Calculated properties

* calcium cadmium oxide CaCdO2 (space group No. 123), biaxially strained by +3.6% in the (001) plane: LDA volume per atom 13.3 Å³ per atom
* MnCo (space group P4/mmm), -2% biaxial strain in the (110) plane: PBE theoretical E_gap 0.00 eV
* intermetallic AuCu5Sn4Bi2 (space group No. 8), biaxially strained by -0.75% in the (001) plane: r2SCAN longest Au–X distance (X = first-shell neighbor) 3.029 Å, strain perpendicular to the (001) plane 0.586 %
* zinc-blende SiC, biaxially strained by +2% in the (001) plane: GW (G0W0@LDA) theoretical smallest direct gap 5.587 eV [experiment: unstrained SiC (3C, F-43m): smallest direct gap = 6.0 eV (298 K)]
* Al4PAs3 (space group No. 25), biaxially strained by +2.25% in the (001) plane: PET-MAD-S 1.6+D3(BJ) (machine-learned potential) strain energy 7.385 meV/atom, direction-averaged in-plane stress σip (positive for tension) 2.349 GPa
* KMnInF6 (space group Imma): r2SCAN largest on-site spin moment 4.610 μ_B
* Mo3Ni (space group Pm-3m), on the lattice of Fe3Ni: PET-OMat-S (machine-learned potential) polycrystalline longitudinal elastic wave velocity vl 8.518 km s⁻¹, isotropic aggregate VS 3.819 km s⁻¹, Debye temperature (elastic) 586.7 K
* cubic SbK3 (space group No. 225): HSE06@PBE theoretical smallest direct gap 1.353 eV [experiment: band gap = 1.4 eV (cubic, p-type photocathode)]
* FeBa2TeO6 (space group No. 225): PBEsol bulk modulus 144 GPa
* CsKCa2P2 (space group Pmmm): PET-MAD-S 1.6 (machine-learned potential) (remark: without LO-TO splitting) maximum zone-center phonon frequency (no LO-TO splitting) 283 1/cm
* intermetallic CoRh (space group No. 63): RPBE (remark: not the ground state) average DOS within approximately ±0.2 eV of the Fermi level 1.161 states/eV per atom, average electron speed at the Fermi level 2.543 10⁵ m/s, spin polarization ratio near the Fermi energy -20.45 %, largest on-site spin moment 1.951 μ_B
* intermetallic Zn4Ga7Al (space group No. 38): rSCAN (remark: doubtful: it includes the strain energy of another functional's geometry) ΔHf 0.03 eV per atom
* hafnium zirconium sulfide HfZrS4, isolated sheet: PBE theoretical E_gap 1.18 eV
* Cd2SSe (space group P4/mmm), +2% biaxial strain in the (001) plane, other dimensions held: PBE (remark: doubtful) average DOS within approximately ±0.2 eV of the Fermi level 0.101 states/eV per atom
* Sn3S2Se4 (space group No. 12), biaxially strained by +0.5% in the (100) plane: PBE0@PBE theoretical smallest direct gap 1.952 eV
* cadmium mercury zinc selenide Cd2HgZn3Se6 (space group No. 156): Stillinger-Weber (force field) elastic tensor component C44 21.65 GPa
* titanium tungsten molybdenum carbide Ti2WMoC4 (space group No. 12): PBE average DOS within approximately ±0.2 eV of the Fermi level 0.337 states/eV per atom
* magnesium iron fluoride Mg3FeF8 (space group No. 65): PBEsol+U largest on-site spin moment 3.811 μ_B
* HgSnSeTe (space group No. 25), [010] axis strained uniaxially by +4.5%: PET-OMat-S (machine-learned potential) strain energy 11.27 meV/atom, uniaxial tensile stress (negative in compression) 2.559 GPa
* tungsten niobium carbide WNb2C3 (space group No. 164), P = 5 GPa: PBE volume per atom 10.8 Å³ per atom
* intermetallic TaNb2Ru9 (space group No. 123), [110] axis strained uniaxially by -0.8%: PBE a-axis lattice constant 3.877 Å, cell parameter along the c axis 11.74 Å, crystallographic density Dx 12.01 g/cm³, nearest-neighbor distance averaged over all atoms 2.730 Å, smallest first-neighbour distance of tantalum 2.730 Å, longest Ta–X distance (X = first-shell neighbor) 2.756 Å
* zirconium oxide ZrO2 (space group No. 62): MACE-MPA-0 (machine-learned potential) volume per atom 21.9 Å³ per atom [experiment: ZrO2 (P21/c): volume = 11.74 Å³/atom (diffraction)]
* low quartz (SiO2), biaxially strained by -3% in the (0001) plane: PBE strain energy 7.266 meV/atom, direction-averaged in-plane stress σip (positive for tension) -2.654 GPa
* gallium aluminum oxide GaAlO3 (space group No. 140): LDA me* 0.18 m0
* Ga2MgGeN4 (space group No. 82), +1.5% equibiaxial strain in (001), other strain components zero: PBEsol nearest-neighbor distance averaged over all atoms 1.938 Å, smallest first-neighbour distance of germanium 1.897 Å, longest Ge–X distance (X = first-shell neighbor) 1.897 Å
* Zn2SeTe (space group No. 160): SevenNet-l3i5 (machine-learned potential) (remark: without LO-TO splitting) maximum zone-center phonon frequency (no LO-TO splitting) 193 1/cm
* Sn3Ge3N8 (space group No. 146), biaxially strained by -0.8% in the (0001) plane: PBE strain energy 1.539 meV/atom, direction-averaged in-plane stress σip (positive for tension) -2.060 GPa
* intermetallic FeNi7 (space group No. 225): EAM (force field) lowest zone-centre optic mode frequency (negative when imaginary) 127.2 1/cm
* CsCl-type RhY: MACE-MPA-0 (machine-learned potential) polycrystalline longitudinal elastic wave velocity vl 4.525 km s⁻¹, isotropic aggregate VS 2.239 km s⁻¹, Debye temperature (elastic) 274.1 K
* ZnCdSSe (space group No. 160): Stillinger-Weber (force field) volume per atom 23.6 Å³ per atom
* intermetallic Nb3MoCo12 (space group No. 123): PBE a-axis lattice constant 7.238 Å, cell parameter along the c axis 3.615 Å, crystallographic density Dx 9.486 g/cm³, nearest-neighbor distance averaged over all atoms 2.533 Å, smallest first-neighbour distance of molybdenum 2.525 Å, longest Mo–X distance (X = first-shell neighbor) 2.530 Å
* magnesium hafnium titanium oxide Mg4HfTiO8 (space group No. 17): HSE06 theoretical smallest direct gap 5.377 eV